DFT-PBEsol gives AlCuRh2 in P4/mmm (on the lattice of Pt2CuAl) a mean density of states in a window of roughly ±0.2 eV centred on EF of 1.214 states/eV per atom and an average band velocity magnitude at EF of 2.732 10⁵ m/s. LDA+SOC predicts that AuIn2 in Fm-3m has a mean density of states in a window of roughly ±0.2 eV centred on EF of 0.350 states/eV per atom and an average band velocity magnitude at EF of 10.98 10⁵ m/s. PET-OMAD-S (machine-learned potential) predicts that D022 Ga3Ta has a stiffness matrix element C44 of 58.14 GPa, a Hill-averaged Poisson ratio of 0.312, an isotropic aggregate VP of 4.454 km s⁻¹, a polycrystalline transverse sound velocity of 2.330 km s⁻¹ and an elastic Debye temperature θD of 311.9 K. PET-OMAD-S (machine-learned potential) predicts that W2Nb in P-3m1 (remark: without LO-TO splitting) has a highest phonon wavenumber at q = 0 (without LO–TO splitting) of 221 cm^-1. DFT-HSE06 gives cubic BaCl2 in Fm-3m a calculated E_gap of 6.8 eV. PBE+D4 gives zincblende boron phosphide in F-43m (+2.25% shear strain between [110] and [001]) (remark: doubtful) an electron effective mass of 0.32 m₀. In the lab, unstrained BP (zincblende, F-43m) shows an electron mass of 0.67 m_e (300 K). RPBE predicts that ZrOs in Pm-3m (remark: without LO-TO splitting) has a highest phonon wavenumber at q = 0 (without LO–TO splitting) of 174 cm^-1. DFT-PBEsol predicts that AlScN2 in P-4m2 (+1.5% biaxial strain in the (100) plane) has a hole effective mass (harmonic mean over directions) of 1.865 m₀, a ΔE vs. the undeformed cell of 5.514 meV per atom and a mean biaxial stress (tension positive) of 4.906 GPa. DFT-PBE gives TaMo in Pm-3m a mean density of states in a window of roughly ±0.2 eV centred on EF of 0.638 states/eV per atom, a ħω_p (directional average) of 7.856 eV and a product of resistivity and electron mean free path, averaged over directions of 6.943 10⁻¹⁶ Ω m². DFT-PBEsol gives NaAsCO in R3m an electron effective mass of 0.64 m₀. WC predicts that rocksalt barium telluride (+2% biaxial strain in the (110) plane) has a hole effective mass (harmonic mean over directions) of 0.373 m₀. DFT-PBEsol gives rocksalt titanium carbide an incompressibility of 268 GPa. When TiC (Fm-3m) is measured, the bulk modulus is 242 GPa (NaCl structure, from elastic constants). PET-OMat-S (machine-learned potential) gives double perovskite barium zinc tungstate an orientation-averaged phonon thermal conductivity at 300 K of 3.279 W m-1 K-1 and a directionally averaged lattice thermal conductivity at 300 K without isotope scattering of 3.298 W m-1 K-1. DFT-PBEsol predicts that CuGaS2 in P3m1 (on the lattice of ScCuS2) has a mean nearest-neighbour distance of 2.289 Å and a ⟨d⟩ from the Ga site to its 6 NNs of 2.540 Å. DFT-PBEsol gives LiNa3Te2 in Pn-3m a D_calc of 3.077 g cm⁻³, a mean nearest-neighbour distance of 3.073 Å, a unit-cell edge length a of 7.097 Å, an average bond length from Li to its 4 closest atoms of 3.073 Å and an average bond length from Na to its 4 closest atoms of 3.073 Å. DFT-PBEsol predicts that Cs2SiF6 in Fm-3m has a calculated E_gap of 7.2 eV. DFT-PBEsol predicts that nickel monoaluminide (NiAl) in P-6m2 has a stiffness matrix element C13 of 106.0 GPa, a stiffness matrix element C33 of 335.0 GPa, a stiffness matrix element C44 of 96.50 GPa, a Hill-averaged Poisson ratio of 0.289, an isotropic aggregate VP of 6.670 km s⁻¹ and a polycrystalline transverse sound velocity of 3.635 km s⁻¹. Experimentally, NiAl (Pm-3m) has a Poisson's ratio of 0.318 (ultrasonic pulse-echo). DFT-r2SCAN predicts that WHfC in P3m1 (remark: without LO-TO splitting) has a highest phonon wavenumber at q = 0 (without LO–TO splitting) of 645 cm^-1. DFT-PBEsol gives L21 InAg2Y an atomic volume of 20 Å³/atom. As measured, InAg2Y (Fm-3m) has a volume of 20.66 Å³/atom (diffraction). DFT-PBEsol predicts that aluminum hydride (AlH3) in R-3c has a Hill-averaged shear modulus GH of 49.21 GPa, an E_Hill of 104.8 GPa, a stiffness matrix element C11 of 91.81 GPa, a stiffness matrix element C12 of -8.12 GPa and a stiffness matrix element C13 of 20.52 GPa. DFT (LDA) predicts that TiPdGe in F-43m has a heat of formation of -0.7 eV atom⁻¹. DFT-PBEsol predicts that D022 titanium trialuminide (+1.6% uniaxial strain along [001]) has an average strain perpendicular to the loading direction of -0.228 %. DFT-r2SCAN predicts that AuGa2 in Fm-3m (+1.5% biaxial strain in the (001) plane) has a mean density of states in a window of roughly ±0.2 eV centred on EF of 0.298 states/eV per atom, an average band velocity magnitude at EF of 11.50 10⁵ m/s and a mean biaxial stress (tension positive) of 1.350 GPa. LAK predicts that SnGe4Pb in I-4m2 (remark: doubtful: it includes the strain energy of another functional's geometry) has a heat of formation of 0.2 eV atom⁻¹.